compound & space group & case & theory & remark & calculated band gap [eV] & experiment \\
\hline
indium gallium selenide InGaSe$_2$ & R3m & - & PBE0@PBE & doubtful: the step to a band edge, which was taken from another method's bands, may not hold here & 1.22 & - \\
(112̄0)-oriented Pt₂SSeTe₂ surface & P3m1 & 5.8 Å film & PBEsol & - & 0.00 & - \\
NiCuAl & F-43m & (110) surface, 7.9 Å film & PBE & - & 0.00 & - \\
(110) divanadium nitride surface & I4$_1$/amd & 7.0 Å film & WC & - & 0.00 & - \\
TaNb2VO8 & P-1 & - & r2SCAN & - & 0.00 & - \\
InBiPCl & R3m & sheet, 3 layers & PBE+D3 & - & 0.00 & - \\
vulcanite (cupric telluride) & - & 2D sheet, 4 layers & r2SCAN+D4 & - & 0.00 & - \\
cadmium zinc selenide CdZn$_4$Se$_5$ & R3m & - & rev-vdW-DF2 & - & 0.62 & Cd0.2Zn0.8Se (alloy, zincblende, F-43m): band gap 2.37 eV (film, 300 K, spectroscopic ellipsometry) \\
L10 iron platinum & P4/mmm & - & LDA & - & 0.00 & - \\
CuPt-ordered In2PAs & R3m & - & HSE06 & - & 0.89 & - \\
Zr$_3$Ge$_3$N$_8$ & C2 & - & PBEsol & - & 1.59 & - \\
YSc7In4N12 & I4mm & - & r2SCAN & - & 0.77 & - \\
hafnium zirconium tin selenide HfZrSn$_2$Se$_8$ & C2 & - & HSE06 & - & 1.67 & - \\
CsKF2 & P4/mmm & (110) surface, 11.4 Å film & PBEsol+D3(BJ) & - & 4.55 & - \\
magnesium zinc selenide MgZnSe$_2$ & P$\bar{4}$m2 & - & rev-vdW-DF2 & - & 1.56 & - \\
SrCa2F6 & I4/mmm & (100) surface, 3.9 Å film & HSE06@PBE & - & 7.94 & - \\
SnGeSeTe & R3m & - & optB88-vdW & - & 0.26 & - \\
PtPd3Ni2Si3 & Amm2 & (010) surface, 15.8 Å film & PBEsol & - & 0.00 & - \\
1T-HfSe2 & P-3m1 & sheet, 2 layers & HSE06 & - & 1.12 & bulk HfSe2 (P-3m1): band gap 1.13 eV \\
gallium aluminum antimonide GaAlSb$_2$ & Pmc2$_1$ & (010) surface, 7.5 Å film & HSE06@PBE & - & 1.32 & - \\
PdAu intermetallic & - & (11$\bar{2}$0) thin film, about 8 Å thick & PBE & - & 0.00 & - \\
sodium lithium chloride NaLiCl$_2$ & R$\bar{3}$m & (11$\bar{2}$0) surface, 11.3 Å film & HSE06@PBE & - & 6.03 & - \\
TiTaNbC3 & P3m1 & (11-20) surface, 6.2 Å film & LDA & - & 0.00 & - \\
calcium aluminum silicide CaAl$_2$Si$_2$ & P$\bar{3}$m1 & (11$\bar{2}$0) surface, 4.2 Å film & LDA & - & 0.71 & bulk CaAl2Si2 (CaAl2Si2 type, P-3m1): band gap 0 eV (a metal, no gap) \\
LiAsSe2 & Cc & (010) surface, 10.8 Å film & PBE0@PBE & - & 2.09 & bulk LiAsSe2 (Cc): optical gap 1.06 eV (at an unstated temperature) \\
hafnium zirconate & P$\bar{4}$m2 & - & r2SCAN & - & 4.81 & - \\
Ga5P2As3 & Imm2 & - & PBE+D3(BJ) & - & 0.82 & GaAs0.6P0.4 (alloy, F-43m): band gap 1.91 eV (300 K) \\
cubic sodium tetraselenoantimonate & I$\bar{4}$3m & - & PBE0@PBE & - & 2.52 & - \\
Hf$_2$ZrS$_2$Se$_4$ & Cm & - & r2SCAN+D3(BJ) & - & 0.92 & - \\
rock-salt InP & Fm-3m & (110) surface, 9.8 Å film & rev-vdW-DF2 & - & 0.00 & bulk InP (F-43m): band gap 1.35 eV (300 K) \\
titanium molybdenum nitride TiMoN & I4$_1$md & (110) surface, 7.4 Å film & r2SCAN+D3(BJ) & - & 0.00 & - \\
AlBCO & P3m1 & - & LDA & - & 1.17 & - \\